Nb2Pd3Se8 in Pbam, orthorhombic was studied in revPBE (remark: doubtful), where its hole eff. mass (directional harmonic avg.) equals 0.725 mₑ.

In the lab, unstrained AgCuS (room-temperature orthorhombic (beta), Cmc21) shows a band gap of 0.9 eV (optical diffuse reflectance). Within LDA, AgCuS in Cmcm, orthorhombic (-3.6% (010) biaxial strain, out-of-plane dimension fixed) (remark: doubtful: it relaxed to a cell whose proportions differ from the given one's by over 8%) is found to have a calculated bandgap energy of 0.38 eV.

AsIn3P2 in I-4m2, tetragonal was studied in PBE+D3(BJ), where its Debye temperature from elastic constants equals 271.0 K.

AgClSSr in P4/nmm, tetragonal was studied in SevenNet-0 (machine-learned potential) (remark: without LO-TO splitting), where its highest phonon wavenumber at q = 0 (without LO–TO splitting) equals 243 cm^-1.

In experiments on unstrained NZr (Fm-3m), the volume is 11.99 Å³/atom (diffraction). Within PET-OMat-S (machine-learned potential), NZr in P63/mmc, hexagonal (+0.5% axial strain in the [0001] direction) is found to have a volume per atom of 12.2 Å³ per atom.

Measurements on MgS (Fm-3m) find a density of 2.68 g/cm³ (pycnometry). Within r²SCAN, B4 MgS is found to have a D_calc of 2.073 g cm⁻³, a mean NN distance of 2.446 Å, an a-axis length of 4.022 Å, a unit-cell parameter c of 6.447 Å and a mean Mg-site bond distance (CN = 4) of 2.448 Å.

CdHgSTe in P3m1, trigonal (under biaxial strain of -0.8% in the (0001) plane) was studied in PBEsol, where its lowest optical phonon frequency at Γ (imaginary shown as negative) equals 20.48 cm^-1.

Within PBE, YNi4Si2 in P42/mnm is found to have a volume per atom of 13.4 Å³ per atom.

Within SCAN, AuBiSeTe in P3m1 (at 2 GPa) is found to have a density of states within about 0.2 eV of the Fermi energy of 0.205 states/eV per atom and a ⟨v_F⟩ of 3.167 10⁵ m/s.

ordered Ge0.0625Si0.9375 in Amm2, orthorhombic (under biaxial strain of +1% in the (010) plane) was studied in r²SCAN (remark: doubtful), where its electron effective mass equals 0.27 mₑ.

Within PBEsol, Ge2W in I4/mmm, tetragonal is found to have a ΔE_f of -0.03 eV/atom.

ordered AlSb0.75As0.25 in P3m1, trigonal was studied in PBE, where its bulk modulus equals 52 GPa.